DFT results

tetragonal AuPt₂Hf (I4/mmm), (001) plane strained biaxially by -1%; r²SCAN; relative change in the (001) interplanar spacing 1.113 %
hexagonal Na₂K₄AsP (P6̄m2); r2SCAN+rVV10; electron effective mass 0.16 mₑ
orthorhombic Be₃CdS₃Se (Pmm2); r2SCAN0; calculated VBM–CBM gap 4.47 eV
tetragonal Li₅PS (P4/mmm), under uniaxial strain of -0.8% in the [001] direction; r2SCAN+D3(BJ)-ATM; volume per atom 13.7 Å3/atom
MgWO4 (I41/a); GGA-PBEsol (remark: doubtful: two programs disagree under PBEsol); birefringence n_∥ − n_⊥ relative to the optic axis 0.029
orthorhombic SbPSe (Immm); GGA-PBEsol; volume per atom 22.4 Å3/atom
Ti2W (I4/mmm); HSE06 (remark: without LO-TO splitting); highest optical phonon frequency at Γ 281 cm-1
cubic distrontium silicide (Fm3̄m), (001) plane strained biaxially by -1.6%; r²SCAN; volume per atom 36.0 Å3/atom; vs lab value: unstrained Sr2Si (Pnma): volume = 33.35 Å³/atom (diffraction)
Rb2NaP (P63/mmc), +1.5% biaxial strain in the (0001) plane; GGA-PBEsol; volume per atom 33.5 Å3/atom
tetragonal Al₅As₃Sb₂ (I4̄m2); GGA-PBEsol; elastic stiffness constant C13 48.18 GPa; elastic stiffness constant C33 92.54 GPa; elastic stiffness constant C44 43.32 GPa; Poisson's ratio (Voigt–Reuss–Hill average) 0.272; Vickers hardness (empirical model) 5.164 GPa; polycrystalline longitudinal sound velocity 5.249 km s⁻¹
triclinic AuIn₂AlO₆ (P1̄); r²SCAN (remark: doubtful); electron effective mass 2.03 mₑ
trigonal B₃GaN₄ (P3m1); HSE06 (remark: doubtful: it includes the strain energy of another functional's geometry); formation energy from the elements -0.78 eV per atom
orthorhombic Al₄InSb₅ (Imm2), (001) plane strained biaxially by -1.5%; r²SCAN; d_max from In to its first coordination shell 2.811 angstrom; relative change in the (001) interplanar spacing 1.429 %
tetragonal AuNa₃I₂ (I4/mmm); PET-MAD-S 1.6 (machine-learned potential); formation energy from the elements -1.09 eV per atom
tetragonal LuLaCa₂ (P4mm); HSE06; G_Hill 12.29 GPa; isotropic Young's modulus in the Voigt–Reuss–Hill (VRH) scheme 31.23 GPa; elastic stiffness constant C11 43.49 GPa; elastic stiffness constant C12 4.82 GPa; elastic stiffness constant C13 19.81 GPa; elastic stiffness constant C33 28.10 GPa
triclinic InScTeS₅ (P1); HSE06 (remark: without LO-TO splitting); highest optical phonon frequency at Γ 391 cm-1
B8 aluminum phosphide; HSE06 (remark: without LO-TO splitting); highest optical phonon frequency at Γ 463 cm-1
rhombohedral Au₃Rb₂CsAs₂ (R3̄m); LDA; calculated min. direct gap 0.771 eV
monoclinic indium oxide (C2/m), under uniaxial strain of +1.5% in the [100] direction; r²SCAN; calculated min. direct gap 1.322 eV; vs lab value: unstrained In2O3 (cubic bixbyite, Ia-3): band gap = 2.9 eV
trigonal HgLiKF₆ (P312); HSEsol (remark: without LO-TO splitting); highest optical phonon frequency at Γ 485 cm-1
cubic ScMg₄Sr (F4̄3m), under uniaxial strain of +2.4% in the [110] direction; r2SCAN+D3(BJ); DOS near E_F (about ±0.2 eV) 0.738 states/eV per atom; total energy per atom referenced to zero strain 2.845 meV atom⁻¹; axial stress under uniaxial loading (tensile positive) 1.387 GPa
rhombohedral ZnHg₃CdS₅ (R3m); PET-OMat-S (machine-learned potential); incompressibility 53 GPa
monoclinic GaSb₃SeTe₅ (Pm); HSE06+D3(BJ); calculated VBM–CBM gap 0.00 eV
orthorhombic TaSi (Pnma); TPSS; volume per atom 15.2 Å3/atom